First-principles data

Co₂TaGa(111) surface (Fm3̄m), terminated by half a plane of Ga over Co | r2SCAN meta-GGA | shift of the outer Ga atoms toward the vacuum, relative to the slab midplane: -0.15 Å
NiₓMg₁₋ₓWO₄ (x = 0.625) (P2/c), disordered solid solution | r2SCAN+U | mean first-shell distance R for Ni–O pairs: 2.07 Å | mean first-shell distance R for Mg–O pairs: 2.08 Å
cubic yttrium sesquioxide (Ia3̄), Ge–H complex (Ge_Y–Hᵢ) | PBE0 | metastable triple acceptor level (2−/3−) above Ev: 5.91 eV
BiGa₂S₄ (P4/nnc), substitutional P on the S site, at the allowed chemical potentials that minimize its formation energy | r2SCAN with HSE06 band edges | ΔHf (EF = E_VBM + Eg/2): 0.75 eV
Bi₂O₂IBr (P4mm) | HSE06 hybrid DFT | computed monolayer bandgap Eg: 2.33 eV
Zn0.75Mn0.25V2O4 (I41/a), random alloy | r2SCAN+U | mean first-shell distance R for Zn–O pairs: 1.97 Å | mean first-shell distance R for Mn–O pairs: 2.02 Å
AlGeO₃ (P3̄1m), substitutional S on the O site, at the allowed chemical potentials that minimize its formation energy | r2SCAN with HSE06 band edges (remark: further charges may be stable) | defect formation energy of the 0 charge state for EF at the valence band edge: 1.85 eV
TiSn₃O₈ (Immm), substitutional Al on the Ti site | r2SCAN with HSE06 band edges (remark: further charges may be stable) | ZPL of the conduction-band-to-defect transition (initial charge state 0): 2.99 eV | relaxation energy for electron capture in charge state 0: 1.00 eV | average phonon energy for electron capture in charge state 0: 57 meV | lower-bound Huang-Rhys factor for capture of an electron by the defect with charge 0: 17.6 | classical energy barrier to non-radiative electron capture by the defect in charge state 0: 0.99 eV | vertical emission energy for radiative electron capture by the 0 state: 1.99 eV
molybdenum(IV) telluride (MoTe₂) (P6₃mc) | r2SCAN+rVV10 | computed lowest direct bandgap including spin-orbit interaction: 0.98 eV; vs lab value: MoTe2 (P63/mmc): smallest direct gap = 1.03 eV (room-temperature photoluminescence)
ordered GeTe₀.₇₅Se₀.₂₅ (R3m), hole self-trapping | r2SCAN+rVV10 (remark: no self-trapped carrier was found) | self-trapping energy: 0.00 eV
Ga4NbO8 (C2/m), (010) surface, ending in GaO1.5 (out of Ga4NbO8) over Ga3NbO6.5 (out of Ga4NbO8) and Ga4NbO8, from the bulk band edges | r2SCAN meta-GGA | E_vac − E_CBM: 4.16 eV
Sr₇Hf(BO₃)₆ (R3̄), substitutional N on the O site, 18f site at (0.04, 0.16, 0.38) | r2SCAN with HSE06 band edges | number of unpaired electrons in the +1 charge state: 0.00 | number of unpaired electrons in the 0 charge state: 1 | number of unpaired electrons in the -1 charge state: 0.00
Fe₇Co(112) surface (C2/m), terminated by Fe₇Co over Fe₇Co | r2SCAN meta-GGA | shift of the outer Fe atoms toward the vacuum, relative to the slab midplane: -0.01 Å | shift of the outer Co atoms toward the vacuum, relative to the slab midplane: -0.10 Å
4H-SiC (P63mc), Re on C's site, site 2a at 0 0 0.19, in the growth that favours it most | r2SCAN with HSE06 band edges (remark: further charges may be stable) | defect formation energy of the +3 charge state for EF at the valence band edge: 5.25 eV | defect formation energy of the +2 charge state for EF at the valence band edge: 5.66 eV | defect formation energy of the +1 charge state for EF at the valence band edge: 6.56 eV | defect formation energy of the 0 charge state for EF at the valence band edge: 8.50 eV | defect formation energy of the -1 charge state for EF at the valence band edge: 11.04 eV
Sb(TeO3)Cl (Pnma) | r2SCAN+rVV10 | average volume per atom: 18.1 A^3/atom
Mg₂SnGeN₄ (Pmn2₁), substitutional Ni on the Sn site | r2SCAN with HSE06 band edges | double donor level (2+/1+) above Ev: 0.32 eV | double donor level (2+/1+) below Ec: 2.41 eV | donor level (1+/0) above Ev: 0.64 eV | donor ionization energy (1+/0): 2.09 eV | acceptor ionization energy (0/1−): 1.45 eV | acceptor level (0/1−) below Ec: 1.28 eV
Sr₂Cu(BO₃)₂(211̄) surface (P2₁/c), terminated by O (out of BO₂) over O (out of BO), B (out of BO), BO (out of BO₂) and Sr₂O₂, from the bulk band edges | HSE06 hybrid DFT | E_vac − E_VBM: 5.67 eV
alpha-quartz silicon(IV) oxide (P3₂21), Ge–N complex (Ge_Si–N_O) | PBE0 | association energy for (Ge_Si–N_O) (q = 0) formed from Ge_Si (q = 0) + N_O (q = 0) (positive means attraction): 0.31 eV
V6GeSb (Pm-3), (110) surface, ending in half a plane of GeSb over 2 V | r2SCAN meta-GGA | mean surface excess energy per unit area: 2.38 J/m2 | average of the principal surface stresses (mean of both faces, tension positive): 3.5 N/m
BaCu₄S₃ (Cmcm), Cu vacancy, Wyckoff site 8f, x = 0, y = 0.09, z = 0.52, optimal growth conditions for forming this defect | r2SCAN with HSE06 band edges (remark: The perfect crystal gains by a distortion that a defect or a carrier set off in another calculation, so it is probably unstable at 0 K, and these numbers are for the undistorted form) | defect formation energy of the 0 charge state for EF at the valence band edge: 0.29 eV | defect formation energy of the -1 charge state for EF at the valence band edge: 0.31 eV
GaTi₂V₂Se₈(001) surface (Imm2), terminated by 2 Se over 2 Se and 2 V, from the bulk band edges | r2SCAN meta-GGA | E_vac − E_VBM: 5.50 eV
Sr3(BO3)As (P63/mmc), (0001) surface, ending in half a plane of As over Sr, from the bulk band edges | r2SCAN meta-GGA | E_vac − E_CBM: 3.10 eV
ilmenite-type ZnSnO3 (R-3), (10-14) surface, ending in O over 2 O, from the bulk band edges | HSE06 hybrid DFT | E_vac − E_CBM: 5.28 eV
AuAsS (Pca2₁), substitutional Br on the S site | HSE06 hybrid DFT (remark: further charges may be stable) | transition level (1+/1−) above Ev: 0.62 eV | transition level (1+/1−) below Ec: 0.22 eV
Hg₂P₃Cl(110) surface (C2/c), terminated by P over Hg, from the bulk band edges | HSE06 hybrid DFT | E_vac − E_VBM: 5.90 eV
Nd₃Pt₇Sb₄(100) surface (C2/m), terminated by NdPtSb over Sb | r2SCAN meta-GGA | shift of the outer Pt atoms toward the vacuum, relative to the slab midplane: -0.45 Å | shift of the outer Sb atoms toward the vacuum, relative to the slab midplane: 0.34 Å | shift of the outer Nd atoms toward the vacuum, relative to the slab midplane: -0.10 Å
hafnium(IV) oxide (HfO₂) (Pca2₁), La–Ta complex (La_Hf–Ta_Hf) | HSE06 hybrid DFT | association energy for (La_Hf–Ta_Hf) (q = +1) formed from La_Hf (q = 0) + Ta_Hf (q = +1) (positive means attraction): 0.15 eV | association energy for (La_Hf–Ta_Hf) (q = 0) formed from La_Hf (q = -1) + Ta_Hf (q = +1) (positive means attraction): 0.32 eV | association energy for (La_Hf–Ta_Hf) (q = -1) formed from La_Hf (q = -1) + Ta_Hf (q = 0) (positive means attraction): 0.18 eV | association energy for (La_Hf–Ta_Hf) (q = -3) formed from La_Hf (q = -1) + Ta_Hf (q = -2) (positive means attraction): 0.22 eV
MnVF₅(001) surface (C2/c), terminated by half a plane of MnF over F | r2SCAN+U | γ_surf: 0.75 J/m2
C₁₆H₂₀Cl₂FeMnN₆O₂(012̄) surface (P1̄), terminated by HN over half a plane of H, CH and C₃H | r2SCAN+rVV10 | computed E_gap at the surface: 2.55 eV
TaW₇ (P4/mmm), Al in dilute solid solution | r2SCAN meta-GGA (remark: it replaces Ta) | E_sol at the solubility limit: 0.57 eV | volume change: -3.0 Å³ per solute atom
BaNi₂Si (Pmmn), Ga in dilute solid solution | r2SCAN meta-GGA (remark: it replaces Si; with a chemical potential of -1.82 eV for the replaced atom) | solution energy relative to the elemental solute: -1.17 eV
LaRu₂GeP(101) surface (I4mm), terminated by Ge over Ru | r2SCAN meta-GGA | electron work function: 4.60 eV